InGaS2 [R3m, #160], freestanding sheet, 3-layer slab
functional: HSE06 hybrid DFT
calculated band gap: 2.03 eV

AuGa2 [Fm-3m, #225], (111) slab, 14.1 Å thin film
functional: DFT (PBEsol)
calculated band gap: 0.00 eV
measured: bulk AuGa2 (CaF2 type, Fm-3m): band gap 0 eV (a metal, no gap)

beta-Ga2Se3 [Cc, #9], (010) slab, 11.7 Å thin film
functional: PBE0@PBE
calculated band gap: 2.90 eV
measured: bulk Ga2Se3 (β, Cc): band gap 2.04 eV (77 K, indirect, electroabsorption)

O1-NiO2 [P-3m1], sheet, 2 layers
functional: HSE06 hybrid DFT
calculated band gap: 2.53 eV

gamma-TaNO, (110) slab, 7.4 Å thin film
functional: DFT (PBEsol)
calculated band gap: 2.39 eV
measured: bulk TaNO (C2/m): optical gap 2.15 eV (roughly, at an unstated temperature)

Ca6SnPbO2 [Fm-3m, #225]
functional: r2SCAN meta-GGA
remark: doubtful: the gap is so narrow that the bands may be crossed or inverted
calculated band gap: 0.13 eV

alpha-PbO, freestanding sheet, 2-layer slab
functional: DFT-LDA
calculated band gap: 1.96 eV
measured: bulk PbO (tetragonal, P4/nmm): band gap 1.9 eV (indirect)

Fe2P-type Pt2Ge
functional: BLYP
calculated band gap: 0.00 eV